Simulation summary

MnFeB (#15) by r²SCAN -> shear modulus 140 GPa, Young's modulus 336 GPa
LiNbMoB$_{6}$ (#160) by r²SCAN -> shear modulus 242 GPa, Young's modulus 555 GPa
LaFe$_{4}$Al$_{8}$ (#1) by r²SCAN -> shear modulus 70 GPa, Young's modulus 172 GPa
TiO2 (P21/c) by r²SCAN -> shear modulus 104 GPa, Young's modulus 270 GPa; vs lab value: TiO2 (P42/mnm): Young's modulus 285.1 GPa (Hill average of measured elastic constants); TiO2 (rutile, P42/mnm): shear modulus 112.4 GPa (298 K, isotropic average)
Zr$_{3}$NS$_{4}$O$_{17}$F$_{5}$ (#1) by r²SCAN -> shear modulus 12 GPa, Young's modulus 31 GPa
TiMn$_{2}$ (#63) by r²SCAN -> shear modulus 87 GPa, Young's modulus 167 GPa; vs lab value: TiMn2 (P63/mmc): Young's modulus 217 GPa (micro-indentation at room temperature)
MnZr$_{2}$Se$_{4}$ (#12) by r²SCAN -> shear modulus 38 GPa, Young's modulus 95 GPa
Zn$_{9}$Be$_{2}$Mn$_{2}$As$_{2}$Te$_{10}$ (#115) by r²SCAN+rVV10 -> shear modulus 29 GPa, Young's modulus 73 GPa
cobalt(II) oxide (CoO) (#223) by r²SCAN+U -> shear modulus 21 GPa, Young's modulus 58 GPa; vs lab value: CoO (Fm-3m): shear modulus 70 GPa; CoO (cubic, Fm-3m): Young's modulus 186 GPa (polycrystal, 293 K)
Ba3V2O7 (P21/m) by r²SCAN -> shear modulus 47 GPa, Young's modulus 119 GPa
RuIr$_{11}$ (#2) by r²SCAN -> shear modulus 243 GPa, Young's modulus 600 GPa
Ta$_{2}$MoFe$_{6}$ (#166) by r²SCAN -> shear modulus 109 GPa, Young's modulus 276 GPa